Computed values

| Compound | Space group | Functional | Remark | Formation energy [eV/atom] | observed |
|---|---|---|---|---|---|
| Ti2Co3Ir | R-3m | r2SCAN | - | -0.30 | - |
| L12 AgCu3 | - | optB86b-vdW | - | 0.08 | - |
| CsInBiH | P3m1 | r²SCAN+rVV10 | - | -0.36 | - |
| Ca2Ir4InGe3 | P-4m2 | PBEsol | - | -0.54 | - |
| Sr3PtAl2InPb2 | Amm2 | rMS-RPBEl | doubtful: it includes the strain energy of another functional's geometry | -0.50 | - |
| LuNbCo4 | F-43m | PBEsol | - | -0.19 | - |
| MgSO | Imm2 | r2SCAN | - | -1.36 | - |
| HgPb3S3Se | R3m | PBEsol | - | -0.41 | - |
| Cs2PdSe2 | Immm | PBEsol | - | -0.91 | - |
| Ti6RhPd | Pm-3 | r2SCAN | - | -0.39 | - |
| Pb5GeSn4 | R3m | r2SCAN | - | 0.15 | - |
| KSbI4 | C2/m | r²SCAN+D3(BJ) | - | -1.03 | - |
| Zr3Ti3CoSeS | P-6 | PBEsol | - | -0.90 | - |
| ordered W0.5Mo0.5Se2 | Cmm2 | rSCAN | doubtful: it includes the strain energy of another functional's geometry | -0.69 | - |
| AgLiIn2Te4 | I-4 | PET-OMat-S+D3(BJ) (machine-learned potential) | - | -0.39 | - |
| BiTe | F-43m | PBEsol | - | 0.25 | BiTe (P-3m1): formation enthalpy = -34 kJ/mol (298 K, EMF of concentration cells) |